TaNbW2Se6Te2 (P3m1) by rVV10 → atomic volume 23 Å³ per atom
Bi3AsS2Te4 (R3m) by rev-vdW-DF2 → atomic volume 30 Å³ per atom
As2S2Se (R-3m), +1.5% biaxial strain in the (0001) plane by HSE06+D3 → atomic volume 22 Å³ per atom
Zr3SnSe6Te2 (P1), under 1 GPa pressure by rev-vdW-DF2 → atomic volume 27 Å³ per atom
Mg4Rh2NiAu (R-3m) by SevenNet-0 (machine-learned potential) → atomic volume 15 Å³ per atom
CdCuO2 (I-42d) by DFT-r2SCAN → atomic volume 14 Å³ per atom
WTiS4 (P-6m2) by r2SCAN+D3(BJ) → atomic volume 18 Å³ per atom
In4Al2N3As3 (P3m1), under 6 GPa pressure by DFT-PBEsol → atomic volume 18 Å³ per atom
Sn3Si5C6Ge2 (P3m1), ε_biax = +0.8% in the (0001) plane by r2SCAN+rVV10 → atomic volume 15 Å³ per atom
hafnium triselenide (Cmcm), ε_biax = +1% in the (010) plane by HSE06+D3 → atomic volume 24 Å³ per atom
MnPt3 (P4/mmm), ε_biax = +1.6% in the (001) plane by DFT-r2SCAN → atomic volume 15 Å³ per atom [measured: unstrained MnPt3 (Pm-3m): volume 14.83 Å³/atom (diffraction)]
Zr3S2Te2Se2 (P1), P1 chemical order, 60% hetero-pairs by rev-vdW-DF2 → atomic volume 26 Å³ per atom
W4BC (P2/c), ε_biax = +1.5% in the (100) plane by CHGNet 0.3.0 (machine-learned potential) → atomic volume 13 Å³ per atom
Mg2CoAl (P63/mmc) by DFT-PBEsol → atomic volume 16 Å³ per atom
Zr3Mo13 (Amm2) by DFT-PBEsol → atomic volume 16 Å³ per atom
Ba2ScSe4 (I4/mmm) by DFT-r2SCAN → atomic volume 31 Å³ per atom